DFT results

Task: estimate the HSE06+D3 result for COS [R3m] (at 2 GPa) (remark: without LO-TO splitting).
Answer: highest-frequency Γ mode without LO–TO splitting 2096 cm-1
Experimentally, COS (R3m) has a highest zone-centre phonon of 2004 cm⁻¹ (film, 65 K, infrared transmission at normal incidence).

Q: What does HSE06 give for MnPt4Zn [P4/mmm] (remark: not the ground state; without LO-TO splitting)?
A: The highest-frequency Γ mode without LO–TO splitting is 238 cm-1.